Computed values

Crystal	Symmetry	Case	Method	Remark	Result	experiment
SrAlSn	P$\bar{6}$m2, hexagonal	-	PET-OMat-S (machine-learned potential)	-	Hill-averaged shear modulus G$_{H}$ 27.03 GPa; VRH Young's modulus 66.76 GPa; elastic tensor component C$_{11}$ 107.0 GPa; elastic tensor component C$_{12}$ 52.74 GPa; elastic tensor component C$_{13}$ 6.73 GPa; elastic tensor component C$_{33}$ 62.86 GPa	-
zinc-blende TaN	F-43m	-	MACE-MPA-0 (machine-learned potential)	-	formation energy -0.86 eV atom⁻¹	TaN (phase not stated): formation enthalpy -252.3 kJ/mol (298 K)
Ga$_{5}$AlSb$_{6}$	P3m1, trigonal	at 3 gigapascals	DFT-r2SCAN	-	conduction-band effective mass 0.07 mₑ	-
NbPtS$_{2}$Se$_{2}$	P2/m, monoclinic	-	LDA (VWN)	-	density of states within about 0.2 eV of the Fermi energy 0.649 states/eV per atom	-
zinc tin nitride (ZnSnN$_{2}$)	F$\bar{4}$3m, cubic	-	DFT-PBE	-	volumetric mass density 6.247 g cm⁻³; mean nearest-neighbour distance 2.062 Å; lattice parameter a 9.662 Å	-
In$_{3}$Al$_{2}$GaS$_{6}$	-	nanosheet	DFT-PBEsol	-	lattice parameter a 6.386 Å; mean nearest-neighbour distance 2.411 Å; thickness excluding van der Waals radii 4.941 Å	-
ScGe$_{2}$SbTe$_{5}$	P3m1, trigonal	-	r2SCAN0	-	calculated smallest direct gap 1.246 eV	-
InAlO$_{3}$	R3c, rhombohedral	+2% axial strain in the [1$\bar{1}$00] direction	HSE06@PBE	-	calculated energy band gap 3.98 eV	-
InGaN2	R3m	-0.5% uniaxial strain along [0001]	GFN1-xTB (tight binding)	-	average volume per atom 14.9 A^3/atom	-
ordered K$_{0.5}$Na$_{0.5}$HS	Pm, monoclinic	biaxially strained by -1.5% in the (001) plane	DFT-PBE	-	unit cell dimension b 4.875 Å; lattice parameter c 6.372 Å; volumetric mass density 1.672 g cm⁻³; mean nearest-neighbour distance 1.860 Å; shortest bond length from H to its first coordination sphere 1.355 Å; longest H bond length in the first coordination shell 1.356 Å	-
MgCdZnO$_{3}$	P3m1, trigonal	-	WC	-	calculated energy band gap 0.95 eV	-
Mg$_{2}$PtPd	Fm$\bar{3}$m, cubic	-1% axial strain in the [111] direction	DFT-r2SCAN	-	average volume per atom 15.4 A^3/atom	-
NbOSe	-	nanosheet	revPBE	-	density of states within about 0.2 eV of the Fermi energy 1.171 states/eV per atom	-
Cu2Fe2Nb2O9	P-3c1	-	PBE+U	-	formation energy -2.02 eV atom⁻¹	-
Cu$_{4}$SiCS$_{6}$	C2, monoclinic	-	DFT-PBEsol	-	mean first-shell distance at the Cu site 2.322 Å	-
TiTaN2	P-3m1	-	DFT-r2SCAN	-	formation energy -1.35 eV atom⁻¹	-
Ti$_{2}$CO$_{2}$	I4/mmm, tetragonal	at 6 gigapascals	DFT (LDA)	-	average volume per atom 10.9 A^3/atom	-
TaWCo6	P4/mmm	+0.8% biaxial strain in the (001) plane	rSCAN	-	calculated energy band gap 0.00 eV	-
Ba$_{2}$PbZr$_{3}$O$_{9}$	P4/mmm, tetragonal	at 10 gigapascals	DFT-PBEsol	-	average volume per atom 13.7 A^3/atom	-
ordered MoSe$_{0.5}$Te$_{1.5}$	P$\bar{6}$m2, hexagonal	-	DFT-PBE	doubtful: it includes the strain energy of another functional's geometry	formation energy -0.36 eV atom⁻¹	-
anti-CdCl2-type cesium monoxide	R$\bar{3}$m, rhombohedral	biaxially strained by -2.25% in the (0001) plane	DFT-PBEsol	-	lattice parameter a 4.032 Å; lattice parameter c 21.14 Å; volumetric mass density 4.715 g cm⁻³; mean nearest-neighbour distance 2.796 Å; shortest bond length from Cs to its first coordination sphere 2.796 Å; longest Cs bond length in the first coordination shell 2.796 Å	unstrained Cs2O (R-3m): a = 4.256, c = 18.99 Å (X-ray powder diffraction); unstrained Cs2O (hexagonal, R-3m): density 4.65 g/cm³ (298 K)
SnC	P63mc	-0.8% uniaxial strain along [1-100]	DFT-PBE	-	E$_{strained}$ − E$_{unstrained}$ 0.765 meV/atom; uniaxial stress (+ tensile, − compressive) -1.782 GPa	-
YGa$_{2}$N$_{3}$	P3m1, trigonal	-	MACE-MPA-0+D3(BJ) (machine-learned potential)	without LO-TO splitting	highest phonon wavenumber at q = 0 (without LO–TO splitting) 697 cm-1	-
Pb$_{3}$SeO$_{6}$	Cmcm, orthorhombic	at 3 gigapascals	HSE06@PBE	-	calculated energy band gap 2.93 eV	-
Li$_{2}$AuAgZn$_{2}$	P$\bar{6}$m2, hexagonal	-	rSCAN	-	calculated energy band gap 0.00 eV	-
Pb$_{2}$RuTiO$_{6}$	I4/m, tetragonal	-	DFT-PBEsol	-	average volume per atom 12.1 A^3/atom	-
cubic perovskite PbVO$_{3}$	-	at 12 gigapascals	PBE+U	-	density of states within about 0.2 eV of the Fermi energy 0.286 states/eV per atom; spin polarization ratio near the Fermi energy 100 %	-
ordered Hg$_{0.5}$Mg$_{0.5}$S$_{0.75}$Se$_{0.25}$	P3m1, trigonal	-	DFT-r2SCAN	-	m$_{h}$* (harmonic average over directions) 0.321 mₑ	-
LaScSi$_{2}$O$_{7}$	C2, monoclinic	biaxially strained by +2.4% in the (010) plane	SCAN	-	average volume per atom 13.0 A^3/atom	-
Li$_{2}$IrGa	F$\bar{4}$3m, cubic	-	PET-OMAD-S (machine-learned potential)	without LO-TO splitting	highest phonon wavenumber at q = 0 (without LO–TO splitting) 434 cm-1	-
Ti$_{2}$N$_{2}$O	I4/mmm, tetragonal	-	DFT-r2SCAN	doubtful	m$_{h}$* (harmonic average over directions) 0.531 mₑ	-
SrCa2F6	I4/mmm	-	DFT (LDA)	without LO-TO splitting	highest phonon wavenumber at q = 0 (without LO–TO splitting) 434 cm-1	-